Simulation summary

trigonal beryllium aluminum oxide (BeAl₂O₄) in P-3m1
functional: r2SCAN
average volume per atom: 8.2 A^3/atom
measured: BeAl2O4 (Pnma): volume = 8.14 Å³/atom (diffraction)

tetragonal rubidium sodium lithium telluride (Rb₂NaLiTe₂) in P4/nmm
functional: r2SCAN+rVV10
average volume per atom: 34.2 A^3/atom

rhombohedral strontium lead vanadium iodide (SrPbVI₆) in R3
functional: PBE
crystallographic density D_x: 4.40 g/cm^3
formation energy ΔE_cp relative to the most competing phases: 23 meV atom⁻¹
cohesive energy of the solid: 2.92 eV/atom

cubic lithium copper chloride (Li₃CuCl₄) in P-43m
functional: r2SCAN
average volume per atom: 20.0 A^3/atom

orthorhombic cesium copper chloride (CsCu₂Cl₃) in Cmcm
functional: HSE06
calculated smallest valence-to-conduction band separation at the same k-point: 3.43 eV
measured: CsCu2Cl3 (Cmcm): optical gap = 4.33 eV (film, 90 K, optical absorption)

triclinic strontium iron oxide (Sr₂Fe₅O₁₀) in P1
functional: r2SCAN
highest magnetic moment on any atom: 3.79 μ_B
spontaneous magnetization: 0.30 T
magnitude of the spin polarisation of the Fermi-level density of states: 16 %
energetic preference for ferromagnetism over the lowest-lying alternative ordering: -341 meV per magnetic atom

rhombohedral Ni₄Sn₃Sb₃As₆ in R3, no spin
functional: r2SCAN
average volume per atom: 20.8 A^3/atom

orthorhombic ScB₃C in Cmmm
functional: r2SCAN
crystallographic density D_x: 3.03 g/cm^3
formation energy ΔE_cp relative to the most competing phases: 423 meV atom⁻¹
cohesive energy of the solid: 6.19 eV/atom
total DOS at the Fermi energy: 0.46 per eV per atom

tetragonal niobium vanadium nitride (NbVN) in P4/nmm, no spin
functional: r2SCAN
crystallographic density D_x: 7.51 g/cm^3
cohesive energy of the solid: 6.30 eV/atom
total DOS at the Fermi energy: 0.443 per eV per atom

MnO in P63/mmc, transition: Néel
functional: r2SCAN+U fit to orders, mean field
mean-field Néel temperature T_N from energy mapping: 229 K

trigonal Ga₅As₃Te₃ in P31m
functional: PBE
average volume per atom: 27.5 A^3/atom

Na4Li in R-3m
functional: r2SCAN
formation energy from the elements: 0.03 eV/atom